Crystal  Space group  Case  Functional  Remark  Result  expt.
intermetallic Ni3Cu3Sn2  #38  -  RPBE  -  electronic density of states near the Fermi level (within about 0.2 eV) 0.566 states/eV per atom  -
barium arsenide (BaAs2)  #191  -  r2SCAN+D3(BJ)  -  electronic density of states near the Fermi level (within about 0.2 eV) 0.453 states/eV per atom; average Fermi velocity 3.870 10⁵ m/s  -
Ti2W3CN4  #156  -  PBEsol  -  electronic density of states near the Fermi level (within about 0.2 eV) 0.393 states/eV per atom  -
CaIn2Si2  P4mm  +2% biaxial strain in the (001) plane  PBEsol  -  electronic density of states near the Fermi level (within about 0.2 eV) 0.204 states/eV per atom; energy difference ΔE with respect to the unstrained lattice 5.963 meV atom⁻¹; mean in-plane stress σ∥ (positive = tensile) 1.866 GPa  -
hafnium titanium niobium nitride (Hf2Ti2NbN5)  #8  -  PBE  -  electronic density of states near the Fermi level (within about 0.2 eV) 0.313 states/eV per atom  -
platinum nickel germanide (PtNiGe2)  #26  -2.4% equibiaxial strain in (001), other strain components zero  PBE  -  electronic density of states near the Fermi level (within about 0.2 eV) 0.269 states/eV per atom; energy difference ΔE with respect to the unstrained lattice 17.98 meV atom⁻¹; mean in-plane stress σ∥ (positive = tensile) -8.155 GPa  -
intermetallic PbSnBi2  #156  under biaxial strain of +1.5% in the (0001) plane  PBE  -  electronic density of states near the Fermi level (within about 0.2 eV) 0.292 states/eV per atom; energy difference ΔE with respect to the unstrained lattice 1.335 meV atom⁻¹; mean in-plane stress σ∥ (positive = tensile) 0.419 GPa  -
intermetallic AuAg3In4  #156  +2.4% strain applied along the [0001] axis  PBEsol  -  electronic density of states near the Fermi level (within about 0.2 eV) 0.307 states/eV per atom; energy difference ΔE with respect to the unstrained lattice 2.647 meV atom⁻¹; uniaxial stress (tension positive) 1.352 GPa  -
intermetallic GdPt4In  #216  under biaxial strain of +0.75% in the (001) plane  PBEsol  -  electronic density of states near the Fermi level (within about 0.2 eV) 0.569 states/eV per atom; spin polarization ratio near the Fermi energy -1.41 %; largest on-site spin moment 6.915 μB; energy difference ΔE with respect to the unstrained lattice 1.312 meV atom⁻¹; mean in-plane stress σ∥ (positive = tensile) 1.530 GPa  -
intermetallic FeCoPtNi  #47  under biaxial strain of +2% in the (001) plane  PBEsol  -  electronic density of states near the Fermi level (within about 0.2 eV) 0.768 states/eV per atom; spin polarization ratio near the Fermi energy -49.48 %; largest on-site spin moment 2.852 μB; energy difference ΔE with respect to the unstrained lattice 9.695 meV atom⁻¹; mean in-plane stress σ∥ (positive = tensile) 6.415 GPa  -
thorium nickel germanide (ThNi2Ge2)  #129  -  r2SCAN  -  electronic density of states near the Fermi level (within about 0.2 eV) 0.451 states/eV per atom  -
rutile VO2  -  -  revTPSS  -  electronic density of states near the Fermi level (within about 0.2 eV) 0.856 states/eV per atom  -
vanadium oxide (V2O5)  #139  at 12 gigapascals  PBEsol  -  electronic density of states near the Fermi level (within about 0.2 eV) 0.272 states/eV per atom  -
VReS2Se2  #156  cell parameters taken from TaReS2Se2  TPSS  doubtful: the cells may be in different spin or electronic states, so their differences needn't come from the stated change  electronic density of states near the Fermi level (within about 0.2 eV) 0.677 states/eV per atom  -
CeRhIn5  P4/mmm  -1.2% biaxial strain in the (001) plane  PBEsol  -  electronic density of states near the Fermi level (within about 0.2 eV) 1.010 states/eV per atom; spin polarization ratio near the Fermi energy 45.69 %; largest on-site spin moment 0.631 μB  unstrained CeRhIn5 (tetragonal HoCoGa5-type, P4/mmm): ordered moment 0.59 μB (single crystal, for Ce, neutron diffraction refinement)
intermetallic KNa3Ga6  #107  at 4.5 gigapascals  LDA  -  electronic density of states near the Fermi level (within about 0.2 eV) 0.068 states/eV per atom  -
intermetallic Nb2CoCuSn2  #156  +3% strain applied along the [1-100] axis  PBE  -  electronic density of states near the Fermi level (within about 0.2 eV) 0.866 states/eV per atom; energy difference ΔE with respect to the unstrained lattice 4.920 meV atom⁻¹; uniaxial stress (tension positive) 2.595 GPa  -
HfCrNO  R3m  -  LAK  -  electronic density of states near the Fermi level (within about 0.2 eV) 0.351 states/eV per atom; average Fermi velocity 3.045 10⁵ m/s; spin polarization ratio near the Fermi energy -98.22 %; largest on-site spin moment 1.390 μB  -
yttrium aluminum germanide (YAl2Ge2)  #164  -  LDA  -  electronic density of states near the Fermi level (within about 0.2 eV) 0.311 states/eV per atom  -
lanthanum palladium antimonide (LaPd2Sb2)  #129  -  PW91  -  electronic density of states near the Fermi level (within about 0.2 eV) 0.381 states/eV per atom  -
FeHI  #194  -  PBE  not the ground state  electronic density of states near the Fermi level (within about 0.2 eV) 1.148 states/eV per atom; spin polarization ratio near the Fermi energy -79.45 %  -
Sr2TaSnO6  P4/mmm  -  r2SCAN+rVV10  doubtful  electronic density of states near the Fermi level (within about 0.2 eV) 0.233 states/eV per atom  -
A15 Ta3Ge  Pm-3n  -  PBE  -  electronic density of states near the Fermi level (within about 0.2 eV) 1.086 states/eV per atom  -
ruthenium silicide (RuSi2)  #225  -  PBE  -  electronic density of states near the Fermi level (within about 0.2 eV) 0.757 states/eV per atom; average Fermi velocity 5.625 10⁵ m/s  -
TiZrC2  P63mc  -  PBEsol  doubtful  electronic density of states near the Fermi level (within about 0.2 eV) 0.075 states/eV per atom  -
europium zinc germanide (EuZnGe)  #71  -  LDA (VWN)  -  electronic density of states near the Fermi level (within about 0.2 eV) 1.283 states/eV per atom; spin polarization ratio near the Fermi energy 85.65 %; largest on-site spin moment 6.671 μB  -
Ge2Ga2Te5  P-3m1  -  SCAN  -  electronic density of states near the Fermi level (within about 0.2 eV) 0.354 states/eV per atom  -
ZrPdTe2S2  #10  cell parameters taken from PtPdTe2S2  AM05  -  electronic density of states near the Fermi level (within about 0.2 eV) 0.291 states/eV per atom  -
Cd3Al2Ge3C2  P-6m2  at 3 GPa  PBEsol  -  electronic density of states near the Fermi level (within about 0.2 eV) 0.404 states/eV per atom  -
molybdenum iron boride (MoFeB2)  #26  under biaxial strain of +2% in the (100) plane  PBEsol  -  electronic density of states near the Fermi level (within about 0.2 eV) 0.656 states/eV per atom; spin polarization ratio near the Fermi energy -40.76 %; largest on-site spin moment 1.394 μB; energy difference ΔE with respect to the unstrained lattice 12.38 meV atom⁻¹; mean in-plane stress σ∥ (positive = tensile) 10.70 GPa  -
Ta4WN5  P-6m2  +1% uniaxial strain along [0001]  LAK  -  electronic density of states near the Fermi level (within about 0.2 eV) 0.231 states/eV per atom  -
intermetallic CaLa2Zr  #164  -  optB88-vdW  -  electronic density of states near the Fermi level (within about 0.2 eV) 1.239 states/eV per atom; average Fermi velocity 2.597 10⁵ m/s  -